Simulation summary

Cd₃ZnS₄ in No. 160 by r²SCAN → static dielectric constant ε_0 9.2
Ba₂BiNbO₆ in No. 12 by GGA-PBEsol → static dielectric constant ε_0 120.4
LiVF₆ in No. 12 by r2SCAN+D3(BJ) → static dielectric constant ε_0 7.2
RbHS (rubidium hydrosulfide) in No. 63, ε_biax = -2% in the (001) plane by r²SCAN → static dielectric constant ε_0 5.6
CaMg₅Se₆ in No. 12, ε_biax = +1% in the (100) plane by GGA-PBEsol → static dielectric constant ε_0 18.5
AlPTeSe₃ in No. 1 by GGA-PBEsol (remark: doubtful) → static dielectric constant ε_0 12.4
wurtzite-stannite Ag₂ZnSiS₄, ε_biax = +1% in the (001) plane by r²SCAN → static dielectric constant ε_0 8.6
SiO₂ (silica) in No. 20, uniaxial strain ε = +4.5% along [001] by GGA-PBEsol → static dielectric constant ε_0 3.9 [measured: unstrained SiO2 (amorphous): static permittivity 3.78 (298 K)]
Mg₂SiO₄ (magnesium orthosilicate) in No. 36, ε_biax = +1.2% in the (001) plane by r²SCAN → static dielectric constant ε_0 17.7 [measured: unstrained Mg2SiO4 (Pnma): static permittivity 6.22]
LiICl2 in P63/mmc by r²SCAN (remark: doubtful) → static dielectric constant ε_0 14.1
Be₂Sn₂P₃As in No. 5, ε_biax = +2.4% in the (001) plane by r²SCAN (remark: doubtful) → static dielectric constant ε_0 12.4
MgZn5O6 in P-3m1, +1% uniaxial strain along [0001] by GGA-PBEsol (remark: doubtful) → static dielectric constant ε_0 23.7
Cd₄HgS₅ in No. 119 by GGA-PBEsol (remark: doubtful) → static dielectric constant ε_0 12.1
Tl₃VSe₄ in No. 217, ε_biax = +3% in the (111) plane by r²SCAN → static dielectric constant ε_0 23.0
KYPo₂ in No. 194 by GGA-PBEsol → static dielectric constant ε_0 15.2
Sc₂CaSnO₆ in No. 146 by r²SCAN → static dielectric constant ε_0 14.6
BaSr2TiSn2O9 in P3m1 by r²SCAN → static dielectric constant ε_0 38.8
KTaN₂ in No. 122 by r²SCAN → static dielectric constant ε_0 11.5
SrHfO₃ (strontium hafnate) in No. 63, ε_biax = -1.5% in the (010) plane by GGA-PBEsol → static dielectric constant ε_0 33.7 [measured: unstrained SrHfO3 (Pnma): static permittivity 28 (single crystal)]
Al₂Se₅ in No. 87, ε_biax = -0.5% in the (001) plane by GGA-PBEsol → static dielectric constant ε_0 19.7
Ca4As2ClBr in P2/m by GGA-PBEsol (remark: doubtful) → static dielectric constant ε_0 15.8
Ca2MgPAs in Cmc21 by GGA-PBEsol → static dielectric constant ε_0 16.1
2H delafossite copper aluminum oxide, ε_biax = -2.4% in the (112̄0) plane by r²SCAN → static dielectric constant ε_0 8.9 [measured: unstrained CuAlO2 (R-3m): static permittivity 5.5 (single crystal, along c, polarized infrared reflectance)]
InPS₃Se in No. 1, uniaxial strain ε = +1.5% along [001] by GGA-PBEsol → static dielectric constant ε_0 10.1
double perovskite K₂LiAlH₆, at p = 1.5 GPa by r²SCAN → static dielectric constant ε_0 8.2
AlIn₃O₄F₄ in No. 156 by r²SCAN → static dielectric constant ε_0 8.3
MgCd3SeTe3 in Pmm2, -2% uniaxial strain along [010] by GGA-PBEsol (remark: doubtful) → static dielectric constant ε_0 10.6
Ba₂SeH₂ in No. 139 by GGA-PBEsol → static dielectric constant ε_0 13.1
Na2ZnGeSe4 in Pc by GGA-PBEsol → static dielectric constant ε_0 11.0
RbSi in P-62m by GGA-PBEsol (remark: doubtful) → static dielectric constant ε_0 8.7
CaCu₂SiS₄ in No. 121, in the unit cell of SrCu₂SiS₄ by r²SCAN → static dielectric constant ε_0 13.5
Al2PAs in P-4m2, at 8 GPa by GGA-PBEsol (remark: doubtful) → static dielectric constant ε_0 10.5